1. lanthanum scandium vanadium sulfide La₂ScVS₆ (space group P2₁/c): DFT (r2SCAN) volume 21.9 Å³ per atom
2. CsCoF3 (space group C2/m): r2SCAN+U volume 16.7 Å³ per atom [experimental value: CsCoF3 (R-3m): volume 16.69 Å³/atom (diffraction)]
3. strontium beryllium oxide (Sr$_3$Be$_2$O$_5$) (space group P2$_1$/c): DFT (r2SCAN) volume 13.9 Å³ per atom
4. Cu3Au-type Pd$_3$Sn: DFT (r2SCAN) volume 16.0 Å³ per atom [experimental value: volume 15.71 Å³/atom (diffraction)]
5. rubidium potassium gold oxide (Rb$_4$K$_3$Au$_3$O$_2$) (space group Immm): DFT (r2SCAN) volume 33.2 Å³ per atom
6. dimagnesium diborate (space group P2$_1$/c): DFT (r2SCAN) volume 9.5 Å³ per atom [experimental value: volume 9.51 Å³/atom (diffraction)]
7. LuY15O24 (space group C2): DFT (r2SCAN) volume 14.9 Å³ per atom
8. silver nickel fluoride (Ag$_2$NiF$_4$) (space group Pbam): r2SCAN+U volume 12.9 Å³ per atom
9. ordered Ba$_{1.5}$Sr$_{0.5}$SnO$_3$ (space group P-3m1): DFT (r2SCAN) volume 20.1 Å³ per atom
10. B2 PdCu (space group Pm-3m): DFT (r2SCAN) volume 13.2 Å³ per atom [experimental value: volume 13.34 Å³/atom (diffraction)]
11. FeSb2O6 (space group P42/mnm): r2SCAN+U volume 11.5 Å³ per atom
12. cesium bismuth copper sulfide (CsBi$_2$CuS$_4$) (space group Cmc2$_1$): r2SCAN+rVV10 volume 25.9 Å³ per atom [experimental value: volume 26.35 Å³/atom (diffraction)]
13. BaCo2F6 (space group P-31m): r2SCAN+U volume 15.7 Å³ per atom
14. MnVF5 (space group C2/c): r2SCAN+U volume 13.3 Å³ per atom
15. ordered Na$_{1.5}$Li$_{1.5}$FeF$_6$ (space group Ia-3d): r2SCAN+U volume 11.7 Å³ per atom [experimental value: volume 11.88 Å³/atom (diffraction)]
16. rock-salt calcium monoselenide (space group Fm-3m): r2SCAN+rVV10 volume 25.8 Å³ per atom
17. La$_3$CuSiSe$_7$ (space group P6$_3$): r2SCAN+rVV10 volume 25.3 Å³ per atom
18. magnesium metasilicate perovskite: DFT (r2SCAN) volume 8.1 Å³ per atom [experimental value: volume 8.14 Å³/atom (298 K, diffraction)]
19. neodymium holmium sulfide (NdHo$_3$S$_6$) (space group P2$_1$/m): DFT (r2SCAN) volume 23.4 Å³ per atom
20. lead platinum fluoride (PbPtF$_6$) (space group R-3m): DFT (r2SCAN) volume 13.6 Å³ per atom
21. Na$_3$MoO$_4$Cl (space group P4/nmm): DFT (r2SCAN) volume 16.4 Å³ per atom [experimental value: volume 16.66 Å³/atom (296 K, diffraction)]
22. RhAsTe (space group P2$_1$3): DFT (r2SCAN) volume 19.9 Å³ per atom
23. cubic double perovskite barium magnesium tungstate: DFT (r2SCAN) volume 13.3 Å³ per atom [experimental value: volume 13.35 Å³/atom (diffraction)]
24. ordered Sr$_{0.5}$Ca$_{0.5}$O (space group I4$_1$/amd): DFT (r2SCAN) volume 15.5 Å³ per atom